| Crystal | Space group | Method | Result | observed |
|---|---|---|---|---|
| Si₂O₃(CO₃) | Pmn2₁, No. 31 | r2SCAN+rVV10 | crystallographic density Dx 2.46 g/cm^3; ΔE vs. competing phases 133 meV atom⁻¹; cohesive energy (E_coh) 6.19 eV/atom | - |
| GaMo3N5 | Cm | DFT-r2SCAN | ΔE vs. competing phases 81 meV atom⁻¹; total density of states (TDOS) at EF 0.09 per eV per atom | - |
| InAsSe₃ | Pnma, No. 62 | r2SCAN+rVV10 | average volume per atom 26.1 A^3/atom | - |
| olivine MnFeSiO₄ | - | DFT-r2SCAN | shear modulus 48 GPa; elastic modulus (E) 128 GPa | - |
| Ti₄N | Cmce, No. 64 | DFT-r2SCAN | average volume per atom 14.7 A^3/atom | - |
| Bi₂FePdO₆ | P2₁/c, No. 14 | r2SCAN+U+rVV10 | site magnetic moment (max.) 3.85 μ_B; μ_0M_s 0.00 T; E(lowest non-FM order) − E(FM) -5 meV per magnetic atom | - |
| AuTaSbS₅ | P-1, No. 2 | r2SCAN+rVV10 | crystallographic density Dx 5.18 g/cm^3; ΔE vs. competing phases 140 meV atom⁻¹; cohesive energy (E_coh) 4.24 eV/atom | - |
| Co₂ZnSi | P4/mmm, No. 123 | DFT-r2SCAN | average volume per atom 10.9 A^3/atom | - |
| Cr₂WO₆ | Pbcn, No. 60 | r2SCAN+U | average volume per atom 10.4 A^3/atom | Cr2WO6 (P42/mnm): volume = 10.28 Å³/atom (diffraction) |
| Co₄Ni₄Pt | I4/mmm, No. 139 | DFT-r2SCAN | E_f -0.03 eV/atom | - |
| Mo₂Sb₃P₂ | Amm2, No. 38 | r2SCAN+rVV10 | theoretical E_gap 0.00 eV | - |
| Sc₄Ni₂In₃Si | P2/m, No. 10 | DFT-r2SCAN | average volume per atom 18.8 A^3/atom | - |
| In2CrO3 | P63/mcm | r2SCAN+U | average volume per atom 14.3 A^3/atom | - |
| W₃Ge₂ | C2/m, No. 12 | DFT-r2SCAN | average volume per atom 15.4 A^3/atom | - |
| BiAuSc₂O₆ | C2/m, No. 12 | r2SCAN+rVV10 | crystallographic density Dx 7.26 g/cm^3; ΔE vs. competing phases 161 meV atom⁻¹; cohesive energy (E_coh) 5.39 eV/atom | - |
| YAl(BO₃)₂ | R-3, No. 148 | DFT-r2SCAN | electronic part of the relative permittivity at the r²SCAN level 3.16 | - |